First-principles data

At the DFT (PBEsol) level, C54-titanium disilicide (-2.4% equibiaxial strain in (010)) shows an electronic density of states at the Fermi level N(EF) of 0.369 states/eV per atom and an average of the two in-plane principal stresses (tension taken as positive) of -12.82 GPa.
At the PET-MAD-S 1.6 (machine-learned potential) level, LaIn2Sn in P4/mmm, tetragonal shows a volume per atom of 26.7 A^3/atom.
According to DFT (PBEsol), In4PAs2Sb in P3m1, trigonal has a Voigt–Reuss–Hill shear modulus of 23.54 GPa, a VRH Young's modulus of 61.54 GPa, an elastic tensor component C11 of 85.50 GPa, an elastic tensor component C12 of 41.26 GPa, an elastic tensor component C13 of 30.23 GPa and an elastic tensor component C33 of 104.3 GPa.
At the DFT (PBEsol) level, NaLiBi2O6 in R3, rhombohedral shows a volume per atom of 12.6 A^3/atom.
According to DFT (PBEsol), 6H-silicon carbide (+3% uniaxial deformation along [0001], cell otherwise fixed) has a computed band gap of 1.78 eV. Measurements on unstrained SiC (6H, P63mc) find a band gap of 3.03 eV (300 K).
According to CHGNet 0.3.0+D3(BJ) (machine-learned potential), GaAl2N3 in Immm (-0.8% uniaxial strain along [100]) has a strain energy of 0.515 meV atom⁻¹ and a uniaxial tensile stress (negative in compression) of -2.465 GPa.
At the GW (G0W0@PBE) level, hexagonal GST-225 in P-3m1, trigonal shows a computed Eg (direct) of 0.360 eV. Experimentally, Ge2Sb2Te5 (P-3m1) has an optical gap of 0.5 eV (hexagonal).
According to PET-MAD-S 1.6 (machine-learned potential), simple cubic antimony has a volume per atom of 29.3 A^3/atom. Measurements on Sb (Pm-3m) find a volume of 31.55 Å³/atom (diffraction).
According to PET-MAD-S 1.6 (machine-learned potential), cubic lead titanium oxide (Pmmm prior to relaxation) has a total-energy difference E − E_P4mm of 26.78 meV atom⁻¹.
According to DFT (PBE), BaMnPbAs in Imm2, orthorhombic has a volume per atom of 28.7 A^3/atom.
At the hybrid DFT (HSE06) level, o-hafnium dioxide in Pca2_1, orthorhombic (+2% equibiaxial strain in (001)) shows a computed Eg (direct) of 6.285 eV. Experiment gives unstrained HfO2 (phase not stated) a smallest direct gap of 5.9 eV.
According to DFT (PBE), HfTi3O8 in C2/m, monoclinic (+0.75% uniaxial strain parallel to [001]) has an a-axis length of 9.337 Å, a b-axis lattice constant of 6.074 Å, a lattice parameter c of 4.743 Å, a volumetric mass density of 5.558 g/cc, a ⟨dNN⟩ of 1.974 Å and a shortest Ti–neighbor distance in the first coordination shell of 1.951 Å.
According to TPSS, Cd2HgZnS4 in P3m1, trigonal (+1.6% equibiaxial strain in (0001)) has an electron band mass of 0.11 m_e.
According to DFT (r2SCAN), SnGeSb2Te5 in Cm (+2% uniaxial strain along [001], other dimensions held) has a ⟨dNN⟩ of 2.861 Å, a shortest Te–neighbor distance in the first coordination shell of 2.718 Å and a maximum distance from Te to its first-shell neighbors of 3.489 Å.
At the DFT (PBE) level, Cu2Co2AsSb in P4mm (+0.75% uniaxial strain along [110]) shows a computed band gap of 0.00 eV.
According to mBJ, MnGeO4 in Cmmm, orthorhombic (remark: not the ground state) has a reciprocal of the direction-averaged inverse hole effective mass of 1.952 m_e and a largest single-site spin moment (m_max) of 2.578 Bohr magnetons.
According to DFT (PBEsol), ThFe4Al8 in I4/mmm, tetragonal (+1.5% uniaxial deformation along [110], cell otherwise fixed) has a DOS within ~0.4 eV of EF of 0.585 states/eV per atom, a spin polarization around the Fermi energy of -29.20 %, a largest single-site spin moment (m_max) of 1.424 Bohr magnetons, a strain energy of 2.584 meV atom⁻¹ and a uniaxial tensile stress (negative in compression) of 3.668 GPa. Measurements on unstrained ThFe4Al8 (I4/mmm) find an ordered moment of 1 μB (powder, for Fe, 1.5 K, neutron diffraction).
At the PBE+U level, KMn8O13 in R-3, rhombohedral shows a largest single-site spin moment (m_max) of 4.040 Bohr magnetons.
At the MACE-MPA-0 (machine-learned potential) level, Mo4InS8 in F-43m, cubic shows a formation energy of -0.73 eV per atom.
According to DFT (PBE), CoPt3GeSi3 in Pm (-1% biaxial strain in the (010) plane) has an a-axis length of 5.453 Å, a b-axis lattice constant of 3.610 Å, a lattice parameter c of 5.945 Å, a volumetric mass density of 11.37 g/cc, a ⟨dNN⟩ of 2.382 Å and a shortest Ge–neighbor distance in the first coordination shell of 2.369 Å.
At the MACE-MPA-0 (machine-learned potential) level, TiVO4 in I-4m2 (+1.5% biaxial strain in the (001) plane) shows a volume per atom of 11.7 A^3/atom.
At the DFT-LDA level, In2GaSb3 in P3m1, trigonal (ε_biax = +3% in the (0001) plane, all other strains zero) shows a strain energy of 19.42 meV atom⁻¹ and an average of the two in-plane principal stresses (tension taken as positive) of 3.021 GPa.
According to DFT (PBE), CuCoOSe in R3m, rhombohedral has a volume per atom of 14.6 A^3/atom.
According to MACE-MPA-0 (machine-learned potential), Fe7Co3Pd3Ni in P4mm, tetragonal (ε_biax = +3.6% in the (001) plane, all other strains zero) has a strain energy of 33.65 meV atom⁻¹ and an average of the two in-plane principal stresses (tension taken as positive) of 11.06 GPa.